First-principles data

compound & symmetry & case & lab value & method & remark & result \\
\hline
AsSbSeTe2 & Cm & - & - & rev-vdW-DF2 & - & formation energy -0.10 eV per atom \\
SnSi3Ge4 & Cm & +1.6% biaxial strain in the (001) plane, other dimensions held & - & r²SCAN & - & calculated smallest direct gap 0.276 eV \\
Hg$_2$TeS & R$\bar{3}$m, #166 & fixed In$_2$TeS cell & - & GGA-PBEsol & - & mean distance to the nearest neighbour 2.888 Å; mean distance from the Hg site to its 6 nearest neighbours 2.933 Å \\
CsLiTa$_2$O$_6$ & Pmm2, #25 & - & - & GGA-PBEsol & doubtful & hole mass (harmonic mean over directions) 1.434 m_e \\
TiLi2Al & Fm-3m & - & - & RPBE & - & formation energy 0.07 eV per atom \\
wurtzite AlP & - & - & - & GLLB-SC & - & hole mass (harmonic mean over directions) 0.509 m_e \\
BiNbS2Se2 & - & sheet, +3% biaxial strain in its plane & - & revPBE & doubtful & ionization energy 5.90 eV \\
orthorhombic InS & - & under biaxial strain of -0.75% in the (001) plane & - & r²SCAN & doubtful: it includes the strain energy of another functional's geometry & energy relative to the unstrained cell 4.442 meV/atom \\
Ag$_2$AsO$_3$F & C2/c, #15 & - & - & GGA-PBEsol & - & volume 14.0 Å³ per atom \\
PbZn$_4$S$_5$ & I$\bar{4}$m2, #119 & - & - & MACE-MPA-0 (machine-learned potential) & - & elastic constant C11 92.87 GPa; elastic constant C12 24.70 GPa; elastic constant C13 50.19 GPa; elastic constant C33 86.07 GPa; elastic constant C44 -146.8 GPa \\
chalcopyrite CuAlS2 & I-42d & - & volume 18.57 Å³/atom (diffraction) & GGA-PBE & - & volume 18.8 Å³ per atom \\
Ba$_3$CdTa$_2$O$_9$ & P$\bar{3}$m1, #164 & - & - & DFT-LDA & - & calculated smallest direct gap 3.560 eV \\
AgAu2Sn & F-43m & on the lattice of AgPd2Sn & - & GGA-PBE & - & mean distance to the nearest neighbour 2.823 Å; mean distance from the Au site to its 8 nearest neighbours 2.823 Å \\
NaY$_2$CuS$_4$ & Cmcm, #63 & uniaxial strain ∥ [001]: -0.75% & - & GGA-PBEsol & - & calculated smallest direct gap 0.953 eV \\
trigonal Cs$_3$Sb$_2$Br$_9$ & P$\bar{3}$m1, #164 & +2% strain along the [1$\bar{1}$00] axis, no transverse cell relaxation & - & GGA-PBE & - & mean distance to the nearest neighbour 3.048 Å; longest distance from Cs to its first shell of neighbours 4.190 Å \\
Sc$_6$HgAlC$_2$ & P4/mmm, #123 & -2.25% biaxial (001) strain at constant perpendicular cell length & - & LDA (VWN) & - & density of states within about 0.2 eV of the Fermi level 0.696 states/eV per atom \\
ZnSiN2 & R3m & - & - & GGA-PBE & without LO-TO splitting & highest zone-center phonon 985 cm⁻¹ \\
cubic SrTiO3 & Pm-3m & +0.8% uniaxial strain along [111] & - & PBE+U & - & lowest optical phonon at the zone centre (negative if imaginary) 101.7 cm⁻¹ \\
C15 TaV$_2$ & - & uniaxial strain ∥ [111]: -0.8% & unstrained TaV2 (Fd-3m): volume 15.29 Å³/atom (diffraction) & PET-OMat-S (machine-learned potential) & - & volume 15.1 Å³ per atom \\
AlGaAsP & Pmm2, #25 & under biaxial strain of +1.2% in the (010) plane & - & PBE+D3(BJ) & doubtful & electron effective mass 0.33 electron masses \\
CaMgTi$_2$O$_6$ & I$\bar{4}$2m, #121 & - & - & MS2 & - & hole mass (harmonic mean over directions) 0.916 m_e \\
tetragonal BaTiO3 & P4mm & +1% biaxial strain in the (001) plane, other dimensions held & - & GGA-PBEsol & - & energy relative to the unstrained cell 2.928 meV/atom; mean in-plane stress, positive in tension 3.894 GPa \\
HfMn$_6$Sn$_6$ & P6/mmm, #191 & +1.5% strain along the [0001] axis, no transverse cell relaxation & unstrained HfMn6Sn6 (P6/mmm): ordered moment 2.18 μB (powder, for Mn, 2 K, neutron diffraction) & GGA-PBEsol & - & density of states within about 0.4 eV of the Fermi level 0.553 states/eV per atom; spin polarisation near the Fermi level -3.02 %; largest spin moment on one atom 2.292 μB; energy relative to the unstrained cell 2.845 meV/atom; uniaxial stress, positive in tension 3.861 GPa \\
t-Te & - & - & - & PBE+D3(BJ) & - & lowest optical phonon at the zone centre (negative if imaginary) 82.25 cm⁻¹ \\